Within PET-OMat-S (machine-learned potential), Cd<sub>3</sub>Mg<sub>3</sub>S<sub>4</sub>Te<sub>2</sub> in P3m1, #156 is found to have a bulk modulus of 45 GPa.
barium copper phosphide (BaCu<sub>2</sub>P<sub>4</sub>) in I4/mmm, #139 was studied in r2SCAN, where its computed band-gap energy equals 0.00 eV.
hafnium molybdenum germanide (HfMoGe) in Pnma, #62 (ε<sub>biax</sub> = +1.5% in the (100) plane) was studied in HISS, where its computed band-gap energy equals 0.00 eV.
Within TM, Mg<sub>3</sub>GeS<sub>4</sub> in I-42m, #121 is found to have a volume per atom of 23.6 Å³/atom.
BaSb2Al2O7 in R32 (+1.2% uniaxial strain along [11-20]) was studied in PBEsol, where its strain energy E<sub>s</sub> equals 0.625 meV atom⁻¹ and its σ<sub>uniaxial</sub> (tensile > 0) equals 0.996 GPa.
BiTeF in P6<sub>3</sub>mc, #186 was studied in PET-MAD-S 1.6 (machine-learned potential), where its lowest optical-branch frequency at the BZ center (negative for an imaginary mode) equals 12.16 cm⁻¹.
Within MACE-MPA-0 (machine-learned potential), rubidium iron telluride (RbFeTe<sub>2</sub>) in C2/c, #15 is found to have a bulk modulus of 13 GPa.
intermetallic GdIr<sub>2</sub>Ga<sub>2</sub> in I4/mmm, #139 was studied in PBEsol, where its lowest optical-branch frequency at the BZ center (negative for an imaginary mode) equals 75.86 cm⁻¹.
Within PBEsol, B19 TiPt (+1.5% axial strain in the [001] direction) (remark: without LO-TO splitting) is found to have a highest phonon wavenumber at q = 0 (without LO–TO splitting) of 259 cm⁻¹.
Hf3TiRh2 in P4/mmm was studied in PET-MAD-S 1.6 (machine-learned potential), where its arithmetic mean of the Voigt and Reuss shear moduli equals 43.77 GPa, its Hill-averaged Young's modulus equals 117.8 GPa, its elastic modulus C<sub>11</sub> equals 181.1 GPa, its elastic modulus C<sub>12</sub> equals 130.6 GPa, its elastic modulus C<sub>13</sub> equals 101.3 GPa and its elastic modulus C<sub>33</sub> equals 139.6 GPa.
Within MS2, Ga<sub>3</sub>Al<sub>2</sub>BAs<sub>6</sub> in P3m1, #156 (ε<sub>biax</sub> = +1.6% in the (0001) plane) is found to have a volume per atom of 22.0 Å³/atom.
TaMoRu3Co3 in P4mm was studied in r2SCAN, where its volume per atom equals 12.9 Å³/atom.
InB<sub>4</sub>P<sub>4</sub>Sb in I-4, #82 was studied in HSE06, where its computed band-gap energy equals 1.71 eV.
Within AM05, potassium oxide (KO) in P-6m2, #187 is found to have a volume per atom of 18.9 Å³/atom. When KO (Cmce) is measured, the volume is 19.10 Å³/atom (diffraction).
Within PET-MAD-S 1.6 (machine-learned potential), ZrMo2CN2 in I4mm is found to have a formation energy per atom of -0.68 eV per atom.
Within PBEsol, Cr2Pt3 in I4/mmm is found to have a density of states within about 0.2 eV of the Fermi energy of 0.995 states/eV per atom, a spin polarization near the Fermi level of 6.18 %, an arithmetic mean of the Voigt and Reuss shear moduli of 143.2 GPa, a Hill-averaged Young's modulus of 367.3 GPa, an elastic modulus C<sub>11</sub> of 574.4 GPa and an elastic modulus C<sub>12</sub> of 84.87 GPa.